First-principles data

Formula, Space group, Case, Theory, Result, lab value
monoclinic Al₂N₄SnZn, Pm, -, TASK, calculated smallest direct gap 1.756 eV, -
hexagonal CdPbSSe, P-6m2, -, rev-vdW-DF2, calculated smallest direct gap 0.544 eV, -
Cs2AuBr, Cmcm, -, HSE06 hybrid DFT, calculated smallest direct gap 1.215 eV, -
B-O₅Ta₂, -, "under biaxial strain of -1.5% in the (001) plane, other dimensions fixed", HISS, calculated smallest direct gap 5.884 eV, "unstrained O5Ta2 (Amm2): band gap = 4.0 eV (powder, diffuse reflectance)"
beta-Cu₂HgI₄, I-42m, "[001] axis strained by +3%, remaining dimensions unchanged", RS-DDH, calculated smallest direct gap 2.046 eV, "Cu2HgI4 (I-42m): band gap = 1.96 eV (film, optical measurement)"
trigonal AsGa₆P₂Sb₃, P3m1, -, HSE06 hybrid DFT, calculated smallest direct gap 0.189 eV, -
triclinic Al₂Ge₄O₁₁, P-1, -, HSE06+D3(BJ), calculated smallest direct gap 4.321 eV; harmonic mean of the directional hole effective masses 3.128 mₑ; Voigt–Reuss–Hill shear modulus 33.92 GPa; Hill Young's modulus EH 82.79 GPa; Hill-averaged Poisson ratio 0.221, -
Ti2Pd2GeSi, R3m, "+2.4% biaxial strain in the (0001) plane, other dimensions held", HSEsol, calculated smallest direct gap 1.556 eV, -
monoclinic Na₂S₃SeSiSr, Cm, -, r2SCAN meta-GGA, calculated smallest direct gap 3.338 eV, -
LiNbO3-type O₃SnZn, -, -, PBE0-1/3, calculated smallest direct gap 4.694 eV, band gap = 3.4 eV
monoclinic O₄Si₃, P2₁/c, -, HSE06 hybrid DFT, calculated smallest direct gap 1.409 eV, -
orthorhombic GeSi₅, Imm2, "[010] axis strained by -2.25%, remaining dimensions unchanged", SOGGA11-X, calculated smallest direct gap 3.352 eV, -
monoclinic Cs₂Mg₂S₄Sr, C2/m, -, HSE06 hybrid DFT, calculated smallest direct gap 3.744 eV, -
tetragonal At₂Cl₂Cs₂Pb, I4/mmm, uniaxial strain ∥ [110]: +1%, B3LYP, calculated smallest direct gap 3.477 eV, -
tetragonal Mg₂Sb₂Sr, I4/mmm, in the SrMg₂Bi₂ lattice, HSE06 hybrid DFT, calculated smallest direct gap 1.414 eV; optical transition energy (median) 3.678 eV, -
trigonal BiK₃Nb₂O₉, P-3m1, -, HSE06 hybrid DFT, calculated smallest direct gap 3.167 eV, -